Formula, Space group, Case, experiment, Method, Result
MgAuGa(30-32) surface, #189, -, -, DFT (r2SCAN), surface formation energy 0.88 J m-2
Lu₂WO₆, #136, -, -, DFT (r2SCAN), theoretical band gap 3.13 eV
KZnBe₃F₉, #188, -, -, r2SCAN+rVV10, enthalpy of formation -3.30 eV atom⁻¹
KPd₂O₃(0001) surface, #166, -, -, DFT (r2SCAN), surface formation energy 0.43 J m-2
Y₂Au, #62, -, -, "r2SCAN, from the optical spectrum", conduction-electron plasma energy 2.49 eV
zircon LuVO₄, -, -, "bulk modulus 147 GPa (powder, high-pressure X-ray diffraction in methanol-ethanol)", DFT (r2SCAN), bulk modulus K 151 GPa
behierite (TaBO₄), -, -, -, phonons at Γ and the response to a field (r2SCAN), zero-frequency dielectric constant ε(0) given to AMSET 14.3; effective phonon energy for polar optical scattering 90 meV
ZrGe₂(001) surface, #63, -, -, DFT (r2SCAN), surface formation energy 1.21 J m-2
TiCr₂Po₄, #12, -, -, DFT (r2SCAN), bulk modulus K 47 GPa
V₃MoO₆, #146, -, -, "HSE06, on the structure from r2SCAN+U+rVV10", high-frequency dielectric constant 6.60
TiGeO₃, #148, -, -, r2SCAN's bands fitted to HSE06's (with spin-orbit coupling), "energy gap E_g of the band structure used, at the HSE06+SOC level 1.84 eV"
TbBiO₃, #161, temperature: 300, -, Boltzmann equation in the hybrid HSE06, "direction-averaged lattice thermal conductivity κ_lat at room temperature from the HSE06 phonon BTE 4.19 W/mK; lowest directional lattice thermal conductivity at room temperature from the Boltzmann transport equation with HSE06 3.80 W/mK; anisotropy factor κ_lat(max)/κ_lat(min) at room temperature from the BTE with the HSE06 hybrid functional 1.16; mean ratio of phonon linewidth to phonon frequency at room temperature from the Boltzmann equation with HSE06 force constants 2.92 %; κ_C/(κ_P + κ_C) at room temperature (phonon BTE, HSE06) 5.91 %"
Mo₃B₂, #127, -, -, DFT (r2SCAN), theoretical band gap 0.00 eV
PSe₂, #4, -, -, "AMSET without the carriers' screening of phonons (r2SCAN's bands fitted to HSE06's, with spin-orbit coupling)", "p-type carrier mobility at 600 K computed with AMSET 7 cm²/Vs; maximum p-type power factor at 600 K from AMSET 6.5 μW/(cm K²); S (AMSET, p = 10¹⁹ cm⁻³, T = 600 K) 474 μV/K; figure of merit zT at 600 K and optimal hole doping, using an assumed value of κ_l 0.34; second-best-axis μ_p at 600 K computed with AMSET 8 cm²/Vs; Fröhlich scattering rate for holes in the pristine material at 600 K 127.7 per ps"
calcite-type ScBO3, R-3c, "temperature: 300, grain: 20, mass of: Sc, mass: 118.7", -, "Boltzmann equation in r2SCAN, with Sc's mass set to 118.7", "wave-like tunneling fraction of the lattice thermal conductivity at room temperature from the Boltzmann transport equation in r2SCAN with the mass of one element altered 1.73 %; 4-phonon to total scattering rate ratio τ_4ph⁻¹/τ_tot⁻¹ for heat-carrying modes with one element's mass rescaled (phonon BTE, r2SCAN, 300 K) 4.1 %; Λ_50 at room temperature (phonon BTE, r2SCAN, mass of one element changed) 47.7 nm; a-axis lattice thermal conductivity κ_lat at room temperature with mass substitution on one element (r2SCAN, phonon BTE) 12.10 W/mK; b-axis lattice thermal conductivity at room temperature (BTE, r2SCAN) with the atomic mass of one element changed 12.10 W/mK; r²SCAN Boltzmann transport lattice thermal conductivity κ_lat along c at room temperature with an artificial mass for one element 13.03 W/mK"
CdGaSbTe, #160, -, -, Boltzmann equation in r2SCAN, "ratio of maximum to minimum directional lattice thermal conductivity at room temperature from the Boltzmann transport equation with the r2SCAN functional 1.28; lattice contribution to the thermal conductivity along the least conducting axis at room temperature, calculated by solving the BTE with the r²SCAN functional 6.20 W/mK; mean relative phonon linewidth at room temperature (r2SCAN) 1.1 %; direction-averaged lattice contribution to the thermal conductivity at room temperature from Boltzmann transport theory at the r2SCAN level 7.37 W/mK"